Computed values

strontium metatantalate in No. 162 / N12-SX / calculated smallest direct gap 6.180 eV [experiment: SrTa2O6 (orthorhombic, Pnma): band gap 4.4 eV]
ZnLa2N2 in I4/mmm / optB86b-vdW / formation energy -1.1 eV/atom
CuAgHgSiTe4 in No. 82 / PET-OMAD-S (machine-learned potential) / bulk modulus 49 GPa
Ba2SrW2O9 in No. 166 / MACE-MPA-0+D3(BJ) (machine-learned potential) (remark: doubtful: the cell and its end members may not have kept one structure) / energy of mixing from Ba3W2O9 and Sr3W2O9 in the R-3m structure -9.279 meV/atom
CdZnSeTe in No. 160, (10-10) in-plane biaxial strain of -0.8% / DFT (LDA) / calculated smallest direct gap 0.725 eV
NbVFe in No. 74 / DFT-PBEsol / formation energy -0.2 eV/atom
CuGePS in No. 160, +1.12% shear, axes [1-100] and [11-20] / r2SCAN+rVV10 / density of states within about 0.2 eV of the Fermi level 0.042 states/eV per atom
BaNiCuSi in No. 186 / DFT-r2SCAN / volume 20 Å³/atom
La3SbBiAs in No. 15, 0.5 GPa / r2SCAN+SOC / density of states within about 0.4 eV of the Fermi level 0.164 states/eV per atom
HgF2 in Fm-3m / DFT (LDA) / bulk modulus 120 GPa [experiment: bulk modulus 94.4 GPa (powder, high-pressure X-ray diffraction)]
ZrSiN2O in Cc / DFT-PBEsol / volume 15 Å³/atom
W3Rh in No. 225 / BEEF-vdW / volume 16 Å³/atom
Ru4Zn3NiP4 in P-43m / SevenNet-0 (machine-learned potential) (remark: without LO-TO splitting) / highest zone-center phonon 343 cm-1
Ta3W2Co in No. 123 / SOGGA / density of states within about 0.2 eV of the Fermi level 0.832 states/eV per atom
Al3NAs2 in I-4m2, +4.5% biaxial strain in the (001) plane / DFT-r2SCAN / volume 18 Å³/atom
MnPt2 in No. 71 / DFT-HSE06 (remark: not the ground state) / volume 15 Å³/atom
corundum-type vanadium trioxide in No. 167, uniaxially strained by +1.6% along [0001] / SevenNet-0 (machine-learned potential) / energy relative to the unstrained cell 0.993 meV/atom / uniaxial stress, positive in tension 1.842 GPa
gamma-indium monoselenide in No. 160, uniaxially strained by +1.5% along [1-100] / r2SCAN+D3(BJ) / mean transverse strain -0.419 %
Pd2Tl3 in P-3m1 / vdW-DF / volume 25 Å³/atom
SrMgAu2Si2 in No. 164 / DFT-HSE06 / volume 20 Å³/atom
ZrTa2Ru in No. 99 / DFT-r2SCAN / resistivity from phonons at 300 K (in the basal plane) 14.63 μΩ cm / resistivity from phonons at 300 K (along c) 30.30 μΩ cm / electron-phonon coupling constant λ 0.510 / electrons' mean free path at 300 K 6.134 nm
strontium thioaluminate in No. 66, with the lattice vectors of SrAl2Se4 / HSE12 / calculated band gap 4.7 eV
ScNbMoGa in No. 99, (110) in-plane biaxial strain of +0.5% / DFT-r2SCAN / lowest optical phonon at the zone centre (negative if imaginary) 112.6 cm⁻¹
MgCuZnCdSe4 in No. 82 / PET-OMAD-S (machine-learned potential) (remark: without LO-TO splitting) / highest zone-center phonon 279 cm-1
Sb4Se3 in No. 166, 2 GPa / optPBE-vdW / volume 28 Å³/atom
Li2AlBS4 in No. 82 / WC / calculated band gap 2.9 eV
CdGeBr6 in No. 148 / DD-r2SCANH / calculated smallest direct gap 1.996 eV
TiVBr6 in P-31m / HSE06+D3(BJ) / electron effective mass 1.26 m_e
Y4NbV3Si4 in I-42m / PBEsol+SOC / density of states within about 0.4 eV of the Fermi level 0.906 states/eV per atom / largest spin moment on one atom 0.055 μB / largest orbital moment on one atom, in size 0.001 μB
YZrAs in No. 139 / DFT (LDA) / volume 21 Å³/atom
Ga2Al2BN5 in No. 160 / DFT-PBEsol / electron effective mass 0.43 m_e
Cd4SSeTe2 in No. 160, 3 GPa / SevenNet-l3i5 (machine-learned potential) (remark: without LO-TO splitting) / highest zone-center phonon 200 cm-1